DFT results

We ran r2SCAN meta-GGA on cubic perovskite calcium titanium trioxide and found that its volume is 11.5 Å³ per atom. As measured, CaTiO3 (Pnma) has a volume of 11.18 Å³/atom (298 K, diffraction). We ran DFT (PBEsol) on a 2D sheet of arsenic(III) telluride (uniaxial strain of -0.75% parallel to the shortest primitive vector) and found that its electron affinity is 4.05 eV. When HfRhGe (#189) ((0001) biaxial strain, ε = +2%) is calculated with SevenNet-0 (machine-learned potential), the volume is 16.8 Å³ per atom. We ran r2SCAN+D3(BJ) on Hf3SSe5 (R3) (+1% biaxial strain in the (0001) plane) and found that its volume is 25.0 Å³ per atom.